DFT results

crystal, symmetry, system, theory, volume per atom [Å³/atom], experiment
Cs2PoBr6, Fm-3m, -, r2SCANh, 38.5, volume 36.87 Å³/atom (diffraction)
Mg₂NbN₃ (magnesium niobium nitride), No. 36, -, r2SCAN, 13.2, -
Sn₂IF₃, No. 164, -, HSE06, 27.5, Sn2IF3 (Cmcm): volume 22.97 Å³/atom (diffraction)
WOBr₂, No. 71, -, r2SCAN+U+rVV10, 22.7, -
CaCeV2O8, I-4m2, -, r2SCAN, 13.7, -
FeCrF₆ (iron chromium fluoride), No. 148, -, r2SCAN, 12.0, -
Pb₂(IO₃)F₃, No. 39, -, r2SCAN+rVV10, 17.2, -
PaN₂ (protactinium nitride), No. 1, -, r2SCAN, 13.4, -
La(OH)3·H2O, Cm, -, r2SCAN+rVV10, 9.6, -
intermetallic LaPd₂Bi₂, No. 129, -, r2SCAN, 24.9, -
SrEuRu₄P₄ (strontium europium ruthenium phosphide), No. 123, -, r2SCAN, 17.9, -
intermetallic Ta₂Ni₅, No. 12, -, PBE, 12.8, -
RbEuS2, R-3m, -, PBE, 29.4, "volume 28.12 Å³/atom (293 K, diffraction)"
BeFeF₅ (beryllium iron fluoride), No. 36, -, r2SCAN+U, 14.0, -
KNa₂VO₄ (potassium sodium vanadium oxide), No. 63, -, r2SCAN, 15.8, -
LiMgP, R-3m, -, LAK, 18.0, -
Li2MgGeO4, Pmn21, -, r2SCANh, 10.6, -
EuSeO₃, No. 161, -, r2SCAN, 16.3, -
Li₂Fe₂O₅ (lithium iron oxide), No. 12, -, r2SCAN+U, 9.6, -
intermetallic ScMgCu, No. 189, spin-unpolarized, r2SCAN, 18.6, -
CrRuP, P-62m, -, PBE, 13.2, -
MoPt, Pmma, -, r2SCAN+D4, 15.0, -
Sr(IO3)2, P21, -, PBE, 21.0, "Sr(IO3)2 (P-1): volume 16.06 Å³/atom (296 K, diffraction)"
ScTiSi (scandium titanium silicide), No. 129, -, r2SCAN, 18.2, -